Simulation summary

Within hybrid DFT (HSE06), Ag$_{2}$CdSiSeTe$_{3}$ [Cm] (-2.4% biaxial strain in the (100) plane) (remark: without LO-TO splitting) is found to have a highest Γ-point phonon frequency of 399 1/cm.
Within DFT (r2SCAN), SrCu2O2 [I41/amd] is found to have a calculated direct gap E$_{g}$,dir of 2.121 eV. As measured, it has a band gap of 3.3 eV.